- indium(II) sulfide in No. 187: HSEsol calculated smallest direct gap 1.505 eV; vs experiment: InS (orthorhombic, Pnnm): smallest direct gap 2.58 eV (single crystal, 10 K, optical absorption)
- alpha-gallium sesquioxide in No. 167, (10$\bar{1}$1) facet, 8.3 Å thick film: DFT (PBEsol) surface energy 1.44 J/m2
- Sc$_6$In$_2$CN in No. 225: DFT-LDA density of states N(E) averaged over approximately E$_F$ ± 0.4 eV 0.351 states/eV per atom
- Cd2SnSSe2 in P3m1, Ga substituting for Cd (next to 6 Se), 12.5% Ga: DFT (PBEsol) density of states N(E) averaged over approximately E$_F$ ± 0.4 eV 0.157 states/eV per atom